MgCN<sub>2</sub> (space group R-3m), under uniaxial strain of -3% in the [0001] direction, other dimensions fixed
functional: GGA-PBEsol
directionally averaged hole effective mass (harmonic mean): 1.139 mₑ
strain-induced change in total energy: 11.93 meV per atom
uniaxial tensile stress (negative in compression): -11.91 GPa

stannite SnHgCu<sub>2</sub>S<sub>4</sub>, at 8 gigapascals
functional: evGW@r2SCAN
calculated E<sub>g</sub>^dir: 0.259 eV
50th-percentile optical transition energy: 4.070 eV
experiment: SnHgCu2S4 (I-42m) at ambient pressure: optical gap 0.9 eV (at an unstated temperature)